Computed values

Within r²SCAN+rVV10, orthorhombic Cs₂MgGe₃Se₈ (P2₁2₁2₁) is found to have an energy of formation of -0.84 eV/atom.
monoclinic NbF₅ (C2/m) was studied in vdW-DF2, where its energy of formation equals -3.35 eV/atom. Experimentally, it has a formation enthalpy of -1813.8 kJ/mol (298 K).
hexagonal CeCo₃B₂ (P6/mmm) was studied in B3LYP, where its energy of formation equals -0.22 eV/atom.
UB4 (P4/mbm) was studied in DFT-LDA, where its energy of formation equals -0.47 eV/atom. As measured, it has a formation enthalpy of -245.6 kJ/mol, or -0.50909 eV/atom (298 K).
goslarite (ZnSO₄·7H₂O) was studied in rev-vdW-DF2, where its energy of formation equals -1.14 eV/atom. Experimentally, it has a formation enthalpy of -3077.8 kJ/mol for ZnSO4(H2O)7 (298 K).
Ru2TiGe (Fm-3m) was studied in BLYP, where its energy of formation equals -0.57 eV/atom.
orthorhombic Rb₃Ti₃O(PO₄)₃(P₂O₇) (Pca2₁) was studied in optB86b-vdW, where its energy of formation equals -2.66 eV/atom.
hexagonal Ti₂Ga (P6₃/mmc) was studied in HSE, where its energy of formation equals -0.46 eV/atom. In the lab, Ti2Ga (P63/mmc) shows a formation enthalpy of -117 kJ/mol, or -0.4042 eV/atom (powder, 298 K, direct synthesis calorimetry).
hexagonal NbMn₂ (P6₃/mmc) was studied in RPBE, where its energy of formation equals -0.15 eV/atom. When NbMn2 (P63/mmc) is measured, the formation enthalpy is -45.04 kJ/mol (C14 Laves, MgZn2-type, 298 K, drop isoperibolic calorimetry in Ni bath).
Within revPBE, paramelaconite (Cu₄O₃) is found to have an energy of formation of -0.41 eV/atom.
Within revTPSS, monoclinic BeAlSiO₄(OH) (P2₁/c) is found to have an energy of formation of -2.58 eV/atom. As measured, it has a formation enthalpy of -2533 kJ/mol, or -2.9169 eV/atom (euclase, 298 K).
Within r²SCAN, monoclinic Ag₃VO₄ (C2/c) is found to have an energy of formation of -1.26 eV/atom.